| crystal | space group | system | functional | result | experiment |
|---|---|---|---|---|---|
| SnGeS3Se | C2/m | Cl substituting for S (next to 1 Ge and 2 Sn), 1 in 12 | DFT (r2SCAN) | lattice constant a 12.63 Å; lattice constant b 7.110 Å; lattice constant c 7.397 Å; mean distance from the doped site to its 3 nearest neighbours 2.791 Å; change in volume per atom 0.916 % | - |
| scandium aluminum nitride ScAlN2 | #156 | silicon substituting for aluminum, 16.7% Si | DFT (PBE) | lattice constant a 3.299 Å; lattice constant c 5.321 Å; mean distance from the doped site to its 4 nearest neighbours 1.824 Å; change in volume per atom -0.353 % | - |
| alpha-NaFeO2-type potassium bismuth sulfide | - | - | DFT (PBE) | lattice constant a 4.160 Å; lattice constant c 22.34 Å | a = 4.12, c = 22.09 Å (single crystal, single-crystal X-ray diffraction) |
| Al7P2As5 | R3m | Ge substituting for Al (site 5 of 7), 4.76% Ge | DFT (PBE) | lattice constant a 4.018 Å; lattice constant c 68.70 Å; mean distance from the doped site to its 4 nearest neighbours 2.519 Å; change in volume per atom 0.538 % | - |
| intermetallic Al2Cu | #164 | zinc substituting for aluminum, 25% Zn | DFT (r2SCAN) | lattice constant a 2.788 Å; lattice constant c 6.226 Å; mean distance from the doped site to its 12 nearest neighbours 2.721 Å; change in volume per atom -1.974 % | - |
| MgScGaO4 | R3m | - | DFT (PBE) | lattice constant a 3.333 Å; lattice constant c 25.33 Å; density 4.149 g/cm³; mean distance to the nearest neighbour 1.991 Å; shortest distance between two atoms 1.925 Å | - |
| strontium hafnium tin oxide Sr2HfSnO6 | #87 | - | DFT (PBEsol) | lattice constant a 5.699 Å; lattice constant c 8.228 Å | - |
| SnGe2SiO8 | #12 | chlorine substituting for oxygen (next to 2 Ge and 1 Si), 6.25% Cl | DFT (r2SCAN) | lattice constant a 9.409 Å; lattice constant b 5.867 Å; lattice constant c 4.673 Å; mean distance from the doped site to its 3 nearest neighbours 2.377 Å; change in volume per atom 11.27 % | - |
| NbMo2CN2 | #187 | boron substituting for carbon, 1 in 4 | DFT (PBEsol) | lattice constant a 2.901 Å; lattice constant c 8.460 Å; mean distance from the doped site to its 6 nearest neighbours 2.198 Å; change in volume per atom 0.581 % | - |
| strontium zirconium oxide SrZrO2 | #160 | - | DFT (r2SCAN) | lattice constant a 3.654 Å; lattice constant c 19.92 Å; density 4.561 g/cm³; mean distance to the nearest neighbour 2.144 Å; shortest distance between two atoms 2.007 Å | - |
| CdSnCl6 | - | sheet | DFT (PBE) | lattice constant a 6.615 Å; height between the outermost atoms 2.891 Å | - |
| intermetallic LiAuSn | #194 | cadmium substituting for gold, 16.7% Cd | DFT (PBE) | lattice constant a 4.777 Å; lattice constant c 6.197 Å; mean distance from the doped site to its 11 nearest neighbours 3.109 Å; change in volume per atom 2.290 % | - |